Calculated properties

Q: What does DFT (r2SCAN) give for erbium niobate [I-4m2, no. 119] (under biaxial strain of +2% in the (001) plane)?
A: The spin polarisation in the vicinity of the Fermi level is -99.99 % and the maximum site-projected spin moment is 2.935 Bohr magnetons.

Q: What does DFT (LDA) give for PbSi7C8 [P3m1, no. 156] (-0.75% strain applied along the [0001] axis)?
A: The a is 3.138 Å, the unit-cell parameter c is 20.53 Å, the ρ is 4.740 g/cm^3, the mean nearest-neighbour distance is 1.880 Å, the distance from silicon to the closest atom in its first coordination shell is 1.812 Å and the longest center-to-vertex distance in the Si coordination polyhedron is 1.912 Å.

Task: estimate the DFT (PBEsol) result for manganese cobalt silver germanide (MnCoAgGe) [F-43m, no. 216].
Answer: computed band gap 0.00 eV

Task: estimate the DFT (PBEsol) result for TiMoN2O2 [C2/m] (-1% biaxial strain in the (010) plane).
Answer: a 12.56 Å, length of lattice vector b 3.746 Å, unit-cell parameter c 6.527 Å, ρ 4.612 g/cm^3, mean nearest-neighbour distance 1.847 Å and distance from oxygen to the closest atom in its first coordination shell 1.797 Å

Task: estimate the GW (G0W0 from PBE) result for ordered Hf0.5Ti0.5S2 [P-3m1, no. 164] (+2% biaxial strain in (0001), no Poisson relaxation).
Answer: computed smallest valence-to-conduction band gap at the same k-point 1.518 eV

Task: estimate the DFT (r2SCAN) result for NbP [P-6m2] (-1.5% biaxial strain in the (10-10) plane).
Answer: cell volume per atom 15.7 Å³/atom

Q: What does hybrid DFT (HSE06) give for potassium lithium niobium oxide (KLiNb2O6) [R3m, no. 160] (R3m chemical order, 70% hetero-pairs)?
A: The computed band gap is 2.09 eV.

Q: What does MACE-MPA-0 (machine-learned potential) give for intermetallic NbW2Mo [Pm, no. 6]?
A: The cell volume per atom is 16.4 Å³/atom.

Task: estimate the PBE+U result for sodium lithium vanadium oxide (NaLiV4O8) [P-1, no. 2].
Answer: net magnetization 0.43 μB/atom

Task: estimate the MACE-MPA-0 (machine-learned potential) result for tungsten molybdenum oxide (W2MoO9) [Cmmm, no. 65] (under biaxial strain of -0.8% in the (100) plane).
Answer: cell volume per atom 15.4 Å³/atom

In the lab, CaSi2 (R-3m) shows a formation enthalpy of -151 kJ/mol.
Q: What does DFT (PBEsol) give for AlB2-type calcium disilicide?
A: The ΔEf is -0.37 eV atom⁻¹.

Q: What does DFT (LDA) give for tungsten tin sulfide (WSnS4) [P3m1, no. 156]?
A: The cell volume per atom is 19.4 Å³/atom.

Q: What does HSE06@PBE give for SnSi2Ge3 [Cm, no. 8] (ordered Imm2 structure)?
A: The computed band gap is 0.78 eV.

When ZnSnAs2 (I-42d) is measured, the formation enthalpy is -58.6 kJ/mol.
Task: estimate the DFT (PBEsol) result for zinc tin arsenide [P-4m2, no. 115].
Answer: ΔEf -0.14 eV atom⁻¹

Task: estimate the MS2 result for rock salt nickel oxide (remark: not the ground state).
Answer: net magnetization 1.00 μB/atom

Task: estimate the MACE-MPA-0 (machine-learned potential) result for Sn4S2Se3Te3 [P3m1, no. 156] (remark: doubtful: it includes the strain energy of another functional's geometry).
Answer: ΔEf -0.24 eV atom⁻¹

Task: estimate the DFT (PBE) result for intermetallic Ti2NbAl5 [Pmm2, no. 25].
Answer: a 3.911 Å, length of lattice vector b 4.039 Å, unit-cell parameter c 8.187 Å, ρ 4.154 g/cm^3, mean nearest-neighbour distance 2.760 Å and distance from aluminum to the closest atom in its first coordination shell 2.720 Å

Task: estimate the HSE06@PBE result for ordered CdSe0.5Te0.5 [Cm, no. 8] (under biaxial strain of +1% in the (001) plane).
Answer: computed smallest valence-to-conduction band gap at the same k-point 1.129 eV

Task: estimate the AM05 result for strontium magnesium sulfide (SrMgS2) [P4/mmm, no. 123] (keeping the SrMgSe2 lattice).
Answer: average electron effective mass 0.17 mₑ

Task: estimate the hybrid DFT (HSE06) result for a 2D form of BiSb3S6 (remark: doubtful: the cells may differ in a second way, such as a distortion that only some of them made, so their differences needn't come from the stated change).
Answer: computed band gap 2.28 eV

Task: estimate the DFT (PBEsol) result for strontium lanthanum niobium oxide (Sr2LaNbO6) [I4/m, no. 87].
Answer: ΔEf -3.05 eV atom⁻¹

Task: estimate the B3LYP result for MnSnTa2O8 [C2/m] (+2.4% biaxial strain in the (100) plane).
Answer: computed band gap 3.40 eV

Task: estimate the r2SCANh result for In3P2As [Imm2, no. 44].
Answer: computed band gap 0.99 eV

Q: What does DFT (PBEsol) give for Heusler MnNi2Ge [Fm-3m] (+3% uniaxial strain along [001], other dimensions held)?
A: The mean nearest-neighbour distance is 2.500 Å, the distance from germanium to the closest atom in its first coordination shell is 2.500 Å and the longest center-to-vertex distance in the Ge coordination polyhedron is 2.500 Å.

Task: estimate the DFT (PBEsol) result for ordered HfSe1.5Te0.5 [P-3m1, no. 164].
Answer: N(E) within ~0.4 eV of EF 0.187 states/eV per atom

Task: estimate the DFT (PBE) result for intermetallic Ag3CuNi2Sn2 [P-4m2, no. 115] (-0.8% strain applied along the [100] axis).
Answer: cell volume per atom 16.3 Å³/atom

Q: What does DFT (PBEsol) give for magnesium tin oxide (Mg2Sn3O5) [I-4m2, no. 119]?
A: The ΔEf is -1.65 eV atom⁻¹.

Q: What does DFT (PBE) give for intermetallic CoPtPdRu [Pmmm, no. 47] (keeping the CoPtPdNi lattice)?
A: The N(E) within ~0.2 eV of EF is 1.597 states/eV per atom, the Fermi-surface average of vF is 3.012 10⁵ m/s, the spin polarisation in the vicinity of the Fermi level is -13.66 % and the maximum site-projected spin moment is 1.614 Bohr magnetons.

Task: estimate the MACE-MPA-0 (machine-learned potential) result for intermetallic CoNiAl2 [Cmcm, no. 63] (under biaxial strain of +1% in the (001) plane).
Answer: cell volume per atom 12.0 Å³/atom

Q: What does vdW-DF2 give for GeSi5N8 [Pm]?
A: The computed smallest valence-to-conduction band gap at the same k-point is 4.354 eV.

Q: What does DFT (LDA) give for a sheet of SnGeSe2 (+2% uniaxial strain along a shortest lattice vector) (remark: doubtful)?
A: The E_vac − E_VBM is 4.78 eV.

As measured, CuGaCl4 (P-42c) at ambient pressure has a volume of 24.90 Å³/atom (288 K, diffraction).
Task: estimate the MACE-MPA-0 (machine-learned potential) result for copper gallium chloride (CuGaCl4) [Cmmm, no. 65] (under 6 GPa pressure).
Answer: cell volume per atom 19.4 Å³/atom